Computed values

gallium aluminum antimonide (Ga2AlSb3) (space group P1), Ga-site Ge (site 2 of 4), substitution level 1/8 by PBE → a-axis lattice constant 4.427 Å, cell length b 7.655 Å, lattice parameter c 11.65 Å, average of the 4 shortest interatomic distances from the doping site 2.747 Å, change in average atomic volume 1.199 %
diniobium carbide, slab model of the (10-10) surface, thickness: approx. 8 Å by PBEsol → a-axis lattice constant 3.108 Å, cell length b 4.944 Å, nearest-neighbor distance averaged over all atoms 2.135 Å, vertical distance between the top and bottom atoms 6.659 Å
KO4Br (space group I41/a), K-site Na, substitution level 1/4 by PBEsol → a-axis lattice constant 5.440 Å, lattice parameter c 12.90 Å, average of the 8 shortest interatomic distances from the doping site 2.745 Å, change in average atomic volume -3.502 %
Sn3Ge5Si4 (space group P3m1) by r²SCAN → a-axis lattice constant 4.098 Å, lattice parameter c 20.38 Å
GeSi3O8 (space group P2/m), Ga substituting for Si (site 2 of 2), 1 in 12 by PBE → a-axis lattice constant 4.320 Å, cell length b 2.764 Å, lattice parameter c 8.647 Å, average of the 6 shortest interatomic distances from the doping site 1.948 Å, change in average atomic volume 1.759 %
Cu2Al3 intermetallic (space group P-3m1), Cu-site Pt, substitution level 1/12 by r²SCAN → a-axis lattice constant 4.123 Å, lattice parameter c 4.985 Å, average of the 11 shortest interatomic distances from the doping site 2.642 Å, change in average atomic volume 1.044 %
TiMoC (space group P3m1), O substituting for C, 11.1% O by PBEsol → a-axis lattice constant 2.992 Å, lattice parameter c 4.753 Å, average of the 6 shortest interatomic distances from the doping site 2.132 Å, change in average atomic volume -0.183 %
Sn3GeSi2N8 (space group Pm) by LDA → a-axis lattice constant 8.050 Å, cell length b 3.153 Å, lattice parameter c 8.274 Å
hafnium titanium nitride (HfTi2N3) (space group P-3m1) by PBEsol → a-axis lattice constant 3.059 Å, lattice parameter c 7.427 Å
MoSeTe (space group P63mc) by r2SCAN+rVV10 → a-axis lattice constant 3.426 Å, lattice parameter c 13.61 Å, mass density 7.265 g/cm3, nearest-neighbor distance averaged over all atoms 2.602 Å, average interlayer distance d 6.803 Å
ZrGa2 intermetallic (space group Cmmm) by PBE → a-axis lattice constant 4.015 Å, cell length b 12.98 Å, lattice parameter c 4.147 Å, mass density 7.088 g/cm3, nearest-neighbor distance averaged over all atoms 2.788 Å, shortest interatomic distance d_min 2.750 Å; vs measured: a = 3.994, b = 12.894, c = 4.123 Å (diffraction, on the paper's own axes)
titanium niobium nitride (Ti5NbN6) (space group P-3m1) by r²SCAN → a-axis lattice constant 3.009 Å, lattice parameter c 14.89 Å
TaNbW2 intermetallic (space group C2/c) by PBE → a-axis lattice constant 6.481 Å, cell length b 9.154 Å, lattice parameter c 5.583 Å, mass density 15.68 g/cm3, nearest-neighbor distance averaged over all atoms 2.792 Å, lattice parameter β (conventional cell) 124.9 °
tantalum lead selenide (TaPbSe2) (space group P-6m2) by PBE → a-axis lattice constant 3.479 Å, lattice parameter c 9.499 Å; vs measured: a = 3.44, c = 9.35 Å (diffraction)
B2 VMn by PBE → a-axis lattice constant 2.878 Å, mass density 7.376 g/cm3, nearest-neighbor distance averaged over all atoms 2.492 Å, shortest interatomic distance d_min 2.492 Å; vs measured: a = 2.9 Å (diffraction)
Ge3Si (space group P-4m2), Al substituting for Si, 1 in 8 by PBE → a-axis lattice constant 4.030 Å, lattice parameter c 5.696 Å, average of the 4 shortest interatomic distances from the doping site 2.485 Å, change in average atomic volume 0.695 %
tantalum zinc boride (TaZnB4) (space group Pmmm), Zn-site Ge, substitution level 1/4 by PBE → a-axis lattice constant 3.070 Å, cell length b 3.383 Å, lattice parameter c 5.390 Å, average of the 12 shortest interatomic distances from the doping site 2.474 Å, change in average atomic volume 2.015 %
magnesium zinc oxide (MgZn3O4) (space group Pmm2), with -1% equibiaxial strain applied parallel to (001) by PBEsol → a-axis lattice constant 3.203 Å, cell length b 6.387 Å, lattice parameter c 4.609 Å
In3AlP4 (space group P-42m), under -2.4% of biaxial strain in the (001) plane by PBEsol → a-axis lattice constant 5.655 Å, lattice parameter c 5.896 Å
TaNbRu6 intermetallic (space group P4/mmm) by LDA → a-axis lattice constant 3.833 Å, lattice parameter c 7.665 Å
2H-tungsten diselenide, with -0.5% equibiaxial strain applied parallel to (0001) by PBE+D3(BJ) → a-axis lattice constant 3.264 Å, lattice parameter c 12.81 Å; vs measured: unstrained WSe2 (2H, P63/mmc): a = 3.286 Å
InGaSeTe (space group R3m), Se-site As, (0001) biaxial strain ε∥ = -2.4% (ordered-cell indexing), 1 of 7 sublattice sites by PBE+D3(BJ) → a-axis lattice constant 3.962 Å, lattice parameter c 24.75 Å, average of the 3 shortest interatomic distances from the doping site 2.597 Å, change in average atomic volume -2.298 %
Mg2ZnO3 (space group Immm), H substituting for O (site 1 of 2), 1 in 15 by PBEsol → a-axis lattice constant 3.013 Å, cell length b 4.256 Å, lattice parameter c 9.062 Å, average of the 6 shortest interatomic distances from the doping site 2.210 Å, change in average atomic volume 2.258 %
NbMo3C2N2 (space group P3m1), N-site P (next to 3 Mo and 3 Nb), 1-in-8 doping, with +1.2% equibiaxial strain parallel to (0001) by PBE → a-axis lattice constant 2.945 Å, lattice parameter c 11.56 Å, average of the 6 shortest interatomic distances from the doping site 2.357 Å, change in average atomic volume 1.434 %